Calculated properties

When Sr2PtTeO6 (space group I4/m) (at 4 GPa) is calculated with GGA-PBEsol, the calculated band gap is 0.38 eV.
We ran PET-OMat-S (machine-learned potential) on L10 NiFe (space group P4/mmm) (+3% biaxial strain in the (110) plane) and found that its energy relative to the unstrained cell is 10.80 meV/atom and its mean in-plane stress, positive in tension is 4.823 GPa.
We ran GGA-PBE on Ca2SbPSe6 (space group No. 225) and found that its formation energy is -0.45 eV per atom.
Experimentally, CuSO4 (Pnma) has a formation enthalpy of -184.36 kcal/mol, or -1.3324 eV/atom (chalcocyanite). We ran MACE-MPA-0 (machine-learned potential) on chalcocyanite (CuSO4) and found that its formation energy is -1.22 eV per atom.
When Sr2MgGe2O7 (space group No. 113) (-0.5% uniaxial strain along [001]) is calculated with PET-MAD-S 1.6 (machine-learned potential), the energy relative to the unstrained cell is 0.134 meV/atom and the uniaxial stress, positive in tension is -0.567 GPa.
We ran GGA-PBEsol on Pd8Ge3Si5 (space group Cm) and found that its mean distance from the Pd site to its 10 nearest neighbours is 2.677 Å.
Experiment gives LiInW2O8 (C2/c) a volume of 11.47 Å³/atom (293 K, diffraction). When LiInW2O8 (space group P2) is calculated with PBE+U, the volume is 12.1 Å³ per atom.
Measurements on Ba2NiMoO6 (Fm-3m) find an ordered moment of 2.04 μB (for Ni, neutron powder diffraction). When double perovskite Ba2NiMoO6 is calculated with GGA-PBEsol, the largest spin moment on one atom is 1.578 μB.
When TiGe2TaO6 (space group No. 123) is calculated with MACE-MPA-0 (machine-learned potential), the formation energy is -2.12 eV per atom.
As measured, Cd2NF (alloy, Fm-3m) has an optical gap of 2.48 eV (298 K, UV-vis diffuse reflectance). We ran WC on Cd2NF (space group No. 166) and found that its calculated band gap is 0.00 eV.
We ran r2SCAN+rVV10 on RuTi intermetallic (space group No. 221) (on the lattice of RuAl) and found that its density of states within about 0.2 eV of the Fermi level is 0.224 states/eV per atom and its mean Fermi velocity is 8.242 10⁵ m/s.
When HfZrO4 (space group C2/c) is calculated with MACE-MPA-0 (machine-learned potential), the energy relative to the Pmmn order is -1.259 meV/atom.
When InOF (space group Fddd) is calculated with PET-OMat-S (machine-learned potential) (remark: without LO-TO splitting), the highest zone-center phonon is 572 cm⁻¹.
We ran revPBE on AgCu2Ti intermetallic (space group No. 216) and found that its formation energy is 0.07 eV per atom.
When CdHgSe2 (cadmium mercury selenide) (space group No. 115) (-3% biaxial strain in the (001) plane) is calculated with DFT-LDA (remark: without LO-TO splitting), the highest zone-center phonon is 195 cm⁻¹.
We ran SevenNet-l3i5 (machine-learned potential) on Cd2SSe (space group No. 156) (at 1.5 GPa) and found that its volume is 27.3 Å³ per atom.
Experimentally, CaTe (Fm-3m) has a volume of 31.93 Å³/atom (diffraction). We ran MS2 on NaCl-type CaTe and found that its volume is 32.4 Å³ per atom.
We ran r²SCAN on Pb7GeO8 (space group No. 8) (on the lattice of Sn7GeO8) (remark: doubtful) and found that its hole mass (harmonic mean over directions) is 3.611 m_e.
We ran PET-OMAD-S (machine-learned potential) on CaZrPd2Pb intermetallic (space group No. 65) and found that its volume is 20.6 Å³ per atom.
When YAl3O6 (yttrium aluminum oxide) (space group No. 146) is calculated with SevenNet-l3i5+D3(BJ) (machine-learned potential), the shear modulus (Hill average) is 99.79 GPa, the Young's modulus (Hill average) is 254.6 GPa, the elastic constant C11 is 361.7 GPa, the elastic constant C12 is 155.2 GPa, the elastic constant C13 is 99.40 GPa and the elastic constant C33 is 293.5 GPa.
We ran vdW-DF2 on Ga2HgSn intermetallic (space group No. 8) (remark: doubtful) and found that its mean Fermi velocity is 11.07 10⁵ m/s.
When Mg3Cu2O5 (magnesium copper oxide) (space group No. 71) is calculated with MACE-MPA-0 (machine-learned potential), the lowest optical phonon at the zone centre (negative if imaginary) is 55.57 cm⁻¹.
We ran GGA-PBE on RhCuAl2 intermetallic (space group No. 99) (+1% biaxial strain in the (001) plane) and found that its lattice constant a is 3.292 Å, its lattice constant c is 5.237 Å, its density is 6.448 g/cm³, its mean distance to the nearest neighbour is 2.550 Å, its shortest distance from Cu to its first shell of neighbours is 2.551 Å and its longest distance from Cu to its first shell of neighbours is 2.802 Å.
We ran GW (G0W0 from PBE) on Ge3As4 (space group P-43m) (remark: doubtful: the step to a band edge, which was taken from another method's bands, may not hold here) and found that its calculated smallest direct gap is 0.541 eV.